Calculated properties

Crystal  Symmetry  Theory  Remark  Result  experiment
C₁₄H₁₃NOS  P2₁  HSE06  -  calculated least direct gap 3.99 eV; calculated band gap with spin-orbit coupling 3.98 eV  -
CaTe  P6₃/mmc  HSE06  -  calculated least direct gap 2.84 eV; calculated band gap with spin-orbit coupling 2.12 eV; calculated least direct gap with spin-orbit coupling 2.53 eV  CaTe (Fm-3m): optical gap = 4.1 eV
PdPbNaO₄  C2/c  HSE06  -  calculated least direct gap 1.72 eV  -
Ra2InTaO6  Fm-3m  HSE06  -  calculated least direct gap 5.67 eV; calculated band gap with spin-orbit coupling 5.60 eV; calculated least direct gap with spin-orbit coupling 5.65 eV  -
CaCeC₂O₆F  C2/c  HSE06  -  calculated least direct gap 4.70 eV  -
Ca₆K₂Si₄O₁₅  P2/c  r²SCAN  -  calculated least direct gap 5.65 eV  -
Mo₂GaLiO₈  P1̄  HSE06  -  calculated least direct gap 5.08 eV; calculated band gap with spin-orbit coupling 5.03 eV  -
Mo₂MnCsO₈  C2/m  r²SCAN+U  -  calculated least direct gap 1.72 eV  -
ordered PuBr₀.₅Cl₁.₅  C2/m  HSE06  -  calculated least direct gap 0.71 eV  -
GdNaSiS₄  P2₁  HSE06  -  calculated least direct gap 3.82 eV  -
PaYbSr₂O₆  R3̄m  HSE06  -  calculated least direct gap 4.85 eV  -
MoZnMg₂O₆  R3  HSE06  -  calculated least direct gap 3.78 eV; calculated band gap with spin-orbit coupling 3.74 eV  -
C20H19ClN2O  P1  HSE06  -  calculated least direct gap 4.10 eV; calculated band gap with spin-orbit coupling 4.08 eV  -
FeS6F2  P-1  HSE06  -  calculated least direct gap 2.43 eV  -
Fe₂KBr₈  C2/m  r²SCAN+U+rVV10  -  calculated least direct gap 0.74 eV  -
Er₂Si₂O₇  P2₁/c  HSE06  4f levels left out  calculated least direct gap 6.78 eV  -
BaAg2Te2Se6  P-1  r²SCAN+rVV10  -  calculated least direct gap 0.97 eV; calculated band gap with spin-orbit coupling 0.66 eV  -
C₁₂H₈N₄O₉  P1̄  HSE06  -  calculated least direct gap 3.28 eV; calculated band gap with spin-orbit coupling 3.26 eV  -
V₂FeO₆  P1̄  r²SCAN+U  -  calculated least direct gap 1.05 eV  -
GaRaSiH  P3m1  HSE06  -  calculated least direct gap 1.42 eV; calculated band gap with spin-orbit coupling 1.04 eV; calculated least direct gap with spin-orbit coupling 1.38 eV  -
AlBa₂SbTe₅  Pnma  HSE06  -  calculated least direct gap 2.04 eV; calculated band gap with spin-orbit coupling 1.89 eV; calculated least direct gap with spin-orbit coupling 1.90 eV  -
ordered Rb₁.₅Na₀.₅CuP  Pm  HSE06  -  calculated least direct gap 1.77 eV; calculated band gap with spin-orbit coupling 1.63 eV  -
C₁₁H₁₂CoN₂O₄  P1̄  HSE06  -  calculated least direct gap 4.53 eV  -
NiSnS₂O₈  C2/m  HSE06  -  calculated least direct gap 5.07 eV; calculated band gap with spin-orbit coupling 4.99 eV  -
Ni₇Te₆O₁₈Cl₂  R3̄  r²SCAN+U  -  calculated least direct gap 3.43 eV; calculated band gap with spin-orbit coupling 3.32 eV  -
Cu₂CsBr₂Cl  Cmcm  HSE06  -  calculated least direct gap 3.28 eV; calculated band gap with spin-orbit coupling 3.26 eV  -
C₆H₂N₆O₂  P2₁/c  HSE06  -  calculated least direct gap 4.02 eV; calculated band gap with spin-orbit coupling 3.98 eV  -
InGa3Sb4  P-43m  r²SCAN+rVV10  -  calculated least direct gap 0.19 eV; calculated band gap with spin-orbit coupling 0.00 eV  Ga0.75In0.25Sb (alloy, F-43m): band gap = 0.5 eV (polycrystal, 300 K, electrical and optical)
C₂₄H₁₆O₄  C2  HSE06  -  calculated least direct gap 3.72 eV; calculated band gap with spin-orbit coupling 3.70 eV  -
As₂Te₃O₁₁  P1̄  GW (G0W0 from r²SCAN)  -  calculated least direct gap 5.45 eV; quasiparticle weight at valence top 0.78; quasiparticle weight at conduction bottom 0.82; calculated band gap with spin-orbit coupling 5.38 eV; calculated least direct gap with spin-orbit coupling 5.40 eV  -
Cs2GdYO4  P-3m1  HSE06  -  calculated least direct gap 4.34 eV  -
Rb2TcI2Cl4  I4/mmm  HSE06  -  calculated least direct gap 2.61 eV  -